Simulation summary

Task: estimate the HISS result for RuIrO4 (I41md).
Answer: average volume per atom 10 Å^3/atom

Q: What does DFT (PBEsol) give for TiCo4Ge6 (I-42m)?
A: The average volume per atom is 14 Å^3/atom.

Task: estimate the r2SCAN+rVV10 result for Pt3NiO8 (R-3m).
Answer: average volume per atom 11 Å^3/atom

Task: estimate the PET-OMAD-S (machine-learned potential) result for β-cristobalite SiO2 (I-42d).
Answer: average volume per atom 15 Å^3/atom
Measurements on SiO2 (P3121) find a volume of 12.58 Å³/atom (diffraction).

Q: What does SevenNet-l3i5 (machine-learned potential) give for Ca3Ni2O6 (I4/mmm)?
A: The average volume per atom is 12 Å^3/atom.

Q: What does DFT (PBEsol) give for SbGaS2Te (Cc)?
A: The average volume per atom is 27 Å^3/atom.

Task: estimate the DFT (PBEsol) result for VMoNi12InGa (I4mm).
Answer: average volume per atom 11 Å^3/atom

Q: What does DFT (PBEsol) give for V5Pd (C2/m)?
A: The average volume per atom is 13 Å^3/atom.

Task: estimate the TM result for Ti6InGaSe (F-43m).
Answer: average volume per atom 18 Å^3/atom

Q: What does r2SCAN meta-GGA give for TiCo4Cu (F-43m) (remark: doubtful)?
A: The average volume per atom is 12 Å^3/atom.

Q: What does HSE06 hybrid DFT give for Rb2K2OBr2 (I4/mmm)?
A: The average volume per atom is 34 Å^3/atom.

Q: What does HSE06+D3 give for Zr2TiS4Se2 (Cm)?
A: The average volume per atom is 23 Å^3/atom.

Task: estimate the SevenNet-l3i5 (machine-learned potential) result for Co3GaAlIn2 (C2/m).
Answer: average volume per atom 15 Å^3/atom

Task: estimate the r2SCAN meta-GGA result for Ta6Ru7 (R-3m).
Answer: average volume per atom 16 Å^3/atom

Task: estimate the mBEEF result for ZrAgPdSn (F-43m).
Answer: average volume per atom 18 Å^3/atom

Q: What does vdW-DF3-opt2 give for Sc8BiSb3S4 (Fmm2)?
A: The average volume per atom is 22 Å^3/atom.

Q: What does DFT (PBEsol) give for Cs2BiF6 (Fm-3m)?
A: The average volume per atom is 22 Å^3/atom.

Task: estimate the PET-OMat-S (machine-learned potential) result for Mg2Pd3Sb (P-3m1).
Answer: average volume per atom 17 Å^3/atom

Task: estimate the r2SCAN meta-GGA result for ordered La2CoSi1.5Ge0.5 (Cm).
Answer: average volume per atom 23 Å^3/atom

Task: estimate the rev-vdW-DF2 result for ordered GaSe0.5S0.5 (P-3m1).
Answer: average volume per atom 23 Å^3/atom

Q: What does PET-OMAD-S+D3(BJ) (machine-learned potential) give for RbCdInCl6 (P312)?
A: The average volume per atom is 29 Å^3/atom.

Q: What does MEAM (force field) give for AlN (P42/mnm) (remark: doubtful: it relaxed to a cell whose proportions differ from the given one's by over 8%)?
A: The average volume per atom is 11 Å^3/atom.
Measurements on AlN (P63mc) find a volume of 10.43 Å³/atom (diffraction).

Task: estimate the DFT (PBEsol) result for CaP2 (P21/m).
Answer: average volume per atom 19 Å^3/atom

Q: What does HSE06 hybrid DFT give for SrS3 (Aea2)?
A: The average volume per atom is 25 Å^3/atom.